crystal  space group  case  method  remark  result  lab value
NaSnSb  P63mc  Se substituting for Sb, 1 in 8  DFT-PBEsol  doubtful  total magnetic moment per cell 0.102 Bohr magnetons; largest local magnetic moment (spin contribution) 0.009 Bohr magnetons  -
GeSiO4  Pmn21  -  optB88-vdW  doubtful: it includes the strain energy of another functional's geometry  formation energy from the elements -2.32 eV/atom  -
ordered Sn0.5GeSi1.5N4  #5  indium atom occupying a silicon lattice site (site 2 of 2), sublattice concentration 1/6  PBE+D3(BJ)  -  total magnetic moment per cell 1 Bohr magnetons; largest local magnetic moment (spin contribution) 0.173 Bohr magnetons  -
ordered Sn0.2Si0.8C  #119  -  DFT-r2SCAN  -  V/N 11.3 Å³/atom  -
ordered TiPtGe0.5Si0.5  #115  -  DFT-PBE  -  calculated maximum bandgap in the neighbourhood of the Fermi energy 0.858 eV; calculated highest occupied to lowest unoccupied eigenvalue gap 0.858 eV  -
ordered Sb2Se1.5Te0.5S  #6  -  DFT-HSE06  doubtful: it includes the strain energy of another functional's geometry  mixing energy relative to Sb4Se3Te3 and Sb4Se3S3 in the P2/m structure -10.42 meV atom⁻¹  -
rutile VO2(100)  -  6.8-Å-thick slab  DFT-PBEsol  -  total magnetic moment per atom 0.33 μB/atom  -
ordered Na3OBr0.5Cl0.5  #225  -  SCAN  -  calculated maximum bandgap in the neighbourhood of the Fermi energy 2.644 eV; calculated highest occupied to lowest unoccupied eigenvalue gap 2.644 eV  -
WTiO4(100)  #44  8.0-Å-thick slab  DFT-PBEsol  -  ionisation energy 3.54 eV  -
GaAlSbBi  R3m  Si substituting for Sb, 1 in 7  DFT-PBE  -  calculated highest occupied to lowest unoccupied eigenvalue gap 0.000 eV  -
Y4AsPSe3  #187  -  DFT-PBEsol  -  G_Hill 15.08 GPa; E_VRH 41.71 GPa; C11 93.87 GPa; C12 52.81 GPa; C13 33.78 GPa; C33 107.3 GPa  -
CaCd2C3N6  #12  -  DFT-PBEsol  -  bulk modulus K 89 GPa  -
cuprite (Cu2O)  -  neutral vacant oxygen site, oxygen-rich, 24 atoms/cell  MACE-MPA-0 (machine-learned potential)  -  formation energy 2.33 eV  -
ordered Ga0.2Al0.8P(100)  #82  13.1-Å-thick slab  DFT-PBE  -  EA 4.67 eV  -
CaO(001)  -  14.3-Å-thick slab  HSE06@PBE  -  ionisation energy 5.33 eV  -
ZrNBr  Pmmn  sheet, 3 layers  GLLB-SC  -  calculated minimum direct energy gap 3.515 eV  -
spinel CdIn2O4  #227  neutral vacant oxygen site, supercell size: 28 atoms  DFT-PBE  -  calculated highest occupied to lowest unoccupied eigenvalue gap 0.155 eV  -
ordered Hf0.75Zr0.25O2  #25  tantalum atom occupying a hafnium lattice site (site 2 of 2), sublattice concentration 1/6  DFT-PBEsol  -  total magnetic moment per cell 0.957 Bohr magnetons; largest local magnetic moment (spin contribution) 0.629 Bohr magnetons  -
PdNb2Se5S  -  sheet  PET-OMat-S (machine-learned potential)  -  alloy formation energy referenced to the corresponding PdNb2S6 and PdNb2Se6 sheets -0.872 meV atom⁻¹  -
GeSi4C  #44  -  DFT-PBEsol  -  V/N 16.7 Å³/atom  -
NbFeSb  #216  zirconium atom occupying a niobium lattice site, 12.5% Zr-doped  DFT-PBE  -  a 5.977 angstrom; ⟨d⟩ from the doped site to its 4 NNs 2.647 angstrom; change in cell volume per atom 1.079 %  -
Ti2InN MAX phase  -  neutral vacant titanium site, supercell size: 32 atoms  DFT (LDA)  -  mean outward displacement of first-shell atoms from the defect site 0.075 angstrom; maximum host-atom displacement 0.085 angstrom  -
ordered Ge0.5Si0.5C(11-20)  #160  6.3-Å-thick slab  DFT-PBE  -  calculated band gap 0.00 eV  -
Ca2Cu  Pnma  (010) surface, 4.1 Å film  DFT-r2SCAN  -  electron work function 2.75 eV  -
Cr3Si  Pm-3n  -  DFT (LDA)  -  electronic density of states near the Fermi level (within about 0.4 eV) 0.687 states/eV per atom  -
GaAl2N2As  P21  -  MACE-MPA-0 (machine-learned potential)  -  bulk modulus K 124 GPa  -
AgInGe2O6(11-20)  #148  7.8-Å-thick slab  DFT-PBEsol  -  EA 5.44 eV  -
ordered Cd0.4Zn0.6Se0.2Te0.8  #8  neutral vacant tellurium site (site 4 of 4), supercell size: 30 atoms, reference: pure elements  DFT (LDA)  doubtful: it includes the strain energy of another functional's geometry  formation energy 3.38 eV  -
Nb3Au  #225  -  DFT-PBE  -  V/N 17.9 Å³/atom  Nb3Au (Pm-3n): volume = 17.66 Å³/atom (diffraction)
InGaAlAs3(11-20)  #156  4.1-Å-thick slab  PBE+D4  -  EA 3.65 eV  -
CdSnTe3(11-20)  #160  6.5-Å-thick slab  DFT (LDA)  -  EA 5.00 eV  -
Nb3VO8  #21  -  DFT-PBE  -  formation energy from the elements -2.41 eV/atom  -